DFT results

r2SCAN+rVV10 predicts that AgCd2InS4 [I-42m] has an average volume per atom of 24.6 Å³/atom.
r²SCAN gives RaGd2O4 [Pnma] an average volume per atom of 16.7 Å³/atom.
r2SCANh predicts that magnesium sulfide [No. 216] has an average volume per atom of 22.6 Å³/atom. Experiment gives MgS (Fm-3m) a volume of 17.61 Å³/atom (diffraction).
r2SCAN+U predicts that Cr₄RhSn₃(PO₄)₈ [No. 8] has an average volume per atom of 11.7 Å³/atom.
r²SCAN gives W₃MnB₄ [No. 25] an average volume per atom of 9.9 Å³/atom.
r2SCAN+rVV10 predicts that La₃AcO₄Cl₄ [No. 25] has an average volume per atom of 19.8 Å³/atom.
r²SCAN predicts that HfZn [No. 221] has an average volume per atom of 17.6 Å³/atom.
r²SCAN gives YMg₈Cu₄ [No. 139] an average volume per atom of 18.4 Å³/atom.